DFT results

crystal & space group & system & functional & result & expt. \\
\hline
Ba1 In2 O4 & No. 173 & - & r²SCAN & ρ 5.53 g cm⁻³; formation energy with respect to competing phases 139 meV atom⁻¹; cohesive energy (E$_{coh}$) 4.63 eV per atom & - \\
chalcopyrite ZnGeAs2 & I-42d & - & r²SCAN & E$_f$ -0.2 eV per atom & formation enthalpy = -73.2 kJ/mol \\
Cl2 Pm2 S1 & No. 166 & U: 5, valence: 3 & r2SCAN+U, with Pm³⁺ and U = 5 eV & energy gap E$_g$ including the 4f states at the r2SCAN+U level 0.00 eV & - \\
Ga2AlN3 & Cmc21 & - & HSE06 & theoretical minimum vertical gap between the valence and conduction bands 4.02 eV; ρ 5.23 g cm⁻³; formation energy with respect to competing phases 2 meV atom⁻¹ & Ga2AlN3 (alloy, P63mc): band gap = 4.09 eV (film, photoluminescence peak) \\
Hg1 Te2 Tl5 & No. 55 & - & r²SCAN & shear modulus 10 GPa; Young's modulus E 26 GPa & - \\
Mg2Ni4C & I41/amd & - & r²SCAN & B$_0$ 143 GPa & - \\
CuSn2 & Fm-3m & - & r²SCAN & net magnetization 0.0 Bohr magnetons per atom & - \\
ordered Mg$_{0.4}$Zn$_{0.6}$Te$_{0.2}$S$_{0.8}$ & No. 119 & temperature: 300 & Boltzmann equation in the hybrid HSE06 & mean phonon thermal conductivity at room temperature from Boltzmann transport with the HSE06 hybrid functional 7.75 W m-1 K-1; HSE06 Boltzmann-transport lattice thermal conductivity κ$_l$ along the poorest-conducting direction at room temperature 3.69 W m-1 K-1; ratio of κ$_L$ along the most conductive direction to that along the least conductive at room temperature (Boltzmann transport, HSE06) 2.65; average fractional linewidth Γ/ω at room temperature from the HSE06 phonon BTE 1.56 % & - \\